Computed values

Compound, Symmetry, System, Theory, Remark, Result, lab value
Ca2 Hf1 Sb4 Zr1, "P2/m, monoclinic", -, PET-OMat-S (machine-learned potential), without LO-TO splitting, ω_max(Γ) 190 cm⁻¹, -
Mo1 S2 Se2 V1, "P3m1, trigonal", under 1 GPa, PBEsol+SOC, -, total magnetic moment per atom 0.1 μB/atom, -
CsLaSTe, R3m, -, TM, -, theoretical direct band gap 1.970 eV, -
Bi1 Cr1 O3, "R3c, rhombohedral", -, MACE-MPA-0 (machine-learned potential), -, lowest optical phonon frequency at Γ (imaginary shown as negative) 84.34 cm⁻¹, -
AuCuGa2Se4, I-4, -, SevenNet-l3i5 (machine-learned potential), -, bulk modulus 57 GPa, -
Ag1 Al4 Ca1, "F-43m, cubic", -, WC, doubtful, mean density of states in a window of roughly ±0.2 eV centred on E_F 0.677 states/eV per atom, -
N2 Si1 Sr1, "I-42d, tetragonal", constrained to the SrGeN2 lattice, DD-PBE0, -, theoretical direct band gap 4.704 eV, "unstrained N2 Si1 Sr1 (P21/c): optical gap 4.2 eV (roughly, at an unstated temperature)"
Ag1 Co1 Cu1 Ti1, "P4mm, tetragonal", -, r2SCAN, -, "mean density of states in a window of roughly ±0.2 eV centred on E_F 0.856 states/eV per atom; average band velocity magnitude at E_F 2.437 10⁵ m/s; free-carrier plasma energy averaged over all directions 3.769 eV; ab-plane unscreened plasma frequency 3.907 eV; Drude ħω_p (c-axis component) 3.477 eV; product of resistivity and electron mean free path, averaged over directions 10.94 10⁻¹⁶ Ω m²", -
Hg1 Mg2 Se5 Zn2, "R3m, rhombohedral", -, HSE06, -, theoretical VBM–CBM gap 1.5 eV, -
Au2 Ge2 Sc1 Y1, "P3m1, trigonal", +0.8% equibiaxial strain in (0001), PBEsol, -, elastic strain energy 1.910 meV per atom; mean biaxial stress (tension positive) 1.982 GPa, -
Y3Pt2Ga, P4/mmm, -, mBEEF, -, volume per atom 22 Å3/atom, -
Mg5 S2 Te4 Zn1, "Cm, monoclinic", -, PET-OMat-S+D3(BJ) (machine-learned potential), -, volume per atom 28 Å3/atom, -
Ag1 Cu1 Fr2 S4 Ti1, "C222, orthorhombic", "uniaxial strain ∥ [010]: +2%, transverse dimensions constant", PBEsol, without LO-TO splitting, ω_max(Γ) 418 cm⁻¹, -
Ca1 P2 Zn2, "P-3m1, trigonal", -, HSE06@PBE, -, theoretical VBM–CBM gap 1.6 eV, -
Ag2InGaTe4, I-42m, -, PET-OMat-S (machine-learned potential), -, lowest optical phonon frequency at Γ (imaginary shown as negative) 33.89 cm⁻¹, -
marcasite-type OsSb2, -, -, SevenNet-l3i5 (machine-learned potential), -, formation enthalpy 0.0 eV/atom, "formation enthalpy -22.2 kJ/mol, or -0.0767 eV/atom (powder, high-temperature direct synthesis calorimetry)"